KTaF6 (space group R-3m) | PBEsol | photon energy at which the absorption coefficient reaches 10 μm⁻¹ 6.559 eV | reflectance at 589 nm 4.004 % | refractive index at a wavelength of 589 nm 1.500 | k (589 nm) 0.000 | refractive index at a wavelength of 193 nm 2.056 | k (193 nm) 0.029
BaSrRhH5 (space group Imm2, no. 44) | HSE06 (remark: doubtful: the k-points may have missed a band edge, or a crossing of bands) | calculated bandgap energy 1.02 eV
YScSe2O6F2 (space group Pm, no. 6), ε_biax = -0.8% in the (010) plane | r2SCAN | elastic strain energy 1.397 meV/atom | average in-plane stress (σ_xx + σ_yy)/2 (tensile > 0) -1.400 GPa
ordered Y3Sc0.5In0.5N4 (space group P2/m, no. 10) | PET-OMat-S (machine-learned potential) | mean atomic volume 14.1 Å^3/atom
B2 HfRu (space group Pm-3m, no. 221), +1.5% strain applied along the [111] axis | r2SCAN | mean atomic volume 16.9 Å^3/atom [experimental value: unstrained HfRu (Pm-3m): volume = 16.77 Å³/atom (diffraction)]
Co2Pt3Ni3 (space group Pm) | rev-vdW-DF2 | D(E) averaged from about 0.2 eV below to about 0.2 eV above E_F 1.142 states/eV per atom | degree of spin polarisation around E_F -59.69 % | largest atomic spin magnetic moment 1.861 μB
MnFeCo6 (space group Pmmm, no. 47) | BEEF-vdW | D(E) averaged from about 0.4 eV below to about 0.4 eV above E_F 1.379 states/eV per atom | degree of spin polarisation around E_F -20.04 % | largest atomic spin magnetic moment 2.177 μB
ordered MgMnS1.5Se0.5 (space group R3m, no. 160) | r2SCAN (remark: not the ground state; doubtful) | average electron effective mass 1.91 m0
CsLi2Br3 (space group P-4m2, no. 115) | r2SCAN-L | formation enthalpy -1.85 eV atom⁻¹
SrNiSO6 (space group P312, no. 149) | DD-RSH-CAM | calculated smallest direct gap 3.939 eV
ScTiCoZn (space group P4mm, no. 99), cell parameters taken from ScZrCoZn | PBEsol | magnetic moment per atom 0.05 μ_B/atom
Zr2HgAl (space group P4/mmm, no. 123) | RPA@r2SCAN | formation enthalpy -0.38 eV atom⁻¹
beta-USi2 (space group P6/mmm, no. 191), ε_biax = +2% in the (10-10) plane | PET-OMat-S (machine-learned potential) | wavenumber of the lowest-lying optical phonon at the Brillouin zone centre (negative if imaginary) 136.2 cm⁻¹
H2Zn2O3 (space group P-3m1, no. 164) | GW (G0W0 from r2SCAN) | calculated smallest direct gap 3.692 eV
Ni2CoCuIn2 (space group P3m1, no. 156), +3% biaxial strain parallel to (0001), zero out-of-plane strain | PBEsol+DMFT | largest long-lived d-shell local moment in the paramagnetic state 0.649 μB | largest unscreened (instantaneous) d-shell local moment 1.495 μB | ratio of the quasiparticle effective mass to the band mass 1.827
Mn3N2 (space group I4/mmm, no. 139), ε_biax = -1% in the (001) plane | PBEsol (remark: not the ground state) | mean atomic volume 9.2 Å^3/atom
GeCSi6 (space group Cmm2, no. 35) | HSE06 (remark: doubtful) | calculated bandgap energy 0.38 eV
Sn2GeZnO4 (space group Pm) | GAM | average electron effective mass 0.35 m0
Ca8Zn6CdSn (space group Cmmm, no. 65) | PBEsol | D(E) averaged from about 0.4 eV below to about 0.4 eV above E_F 0.584 states/eV per atom
trirutile MgTa2O6, ε_biax = -4.5% in the (001) plane | SCAN+rVV10 | calculated bandgap energy 3.63 eV [experimental value: MgTa2O6 (P42/mnm): optical gap = 4.28 eV (at an unstated temperature, from the absorption edge in transmission, on a single crystal)]
BaCdH4F8 (space group F222, no. 22), cell parameters taken from SrCdH4F8 | HSE06 (remark: doubtful) | direction-averaged hole mass m_h (harmonic mean) 3.367 m0
Fe7Ni (space group Cmmm), +3.6% biaxial strain in the (001) plane | PBEsol | D(E) averaged from about 0.2 eV below to about 0.2 eV above E_F 1.007 states/eV per atom | degree of spin polarisation around E_F 8.72 % | largest atomic spin magnetic moment 2.473 μB | average in-plane stress (σ_xx + σ_yy)/2 (tensile > 0) 10.57 GPa
cubic Heusler Mn3Ga, +3% biaxial strain parallel to (111), zero out-of-plane strain | LDA | magnetic moment per atom 0.02 μ_B/atom [experimental value: Mn3Ga (cubic D0_3, Fm-3m): saturation moment per atom = 0.133 μB (film, 300 K, on V-buffered MgO, possible atomic disorder)]
CuBiO2 (space group P6_3/mmc, no. 194) | r2SCAN | formation enthalpy -0.91 eV atom⁻¹
AgBaCoH6 (space group F-43m, no. 216) | HSE06 | mean atomic volume 11.2 Å^3/atom
dehydroxylated pyrophyllite (Al2Si4O11) (space group P-1) | r2SCANh | calculated bandgap energy 5.87 eV
D023 MnPd3 (space group I4/mmm, no. 139), ε_biax = -2% in the (100) plane | CHGNet 0.3.0 (machine-learned potential) | elastic strain energy 2.452 meV/atom | average in-plane stress (σ_xx + σ_yy)/2 (tensile > 0) -1.264 GPa
monoclinic CdSiO3, -2% strain applied along the [010] axis | PBEsol (remark: without LO-TO splitting) | highest optical phonon frequency at Γ 1132 cm⁻¹
TiPtAl2 (space group P4/mmm, no. 123) | MACE-MPA-0 (machine-learned potential) | formation enthalpy -0.69 eV atom⁻¹
Ti8N (space group P4_2/mnm, no. 136) | r2SCAN | wavenumber of the lowest-lying optical phonon at the Brillouin zone centre (negative if imaginary) -67.94 cm⁻¹
MnAg5Al (space group P4/mmm, no. 123) | PBEsol (remark: doubtful) | mean atomic volume 17.2 Å^3/atom
Ti2SnPtS8 (space group P3m1, no. 156) | r2SCAN+rVV10 | formation enthalpy -1.05 eV atom⁻¹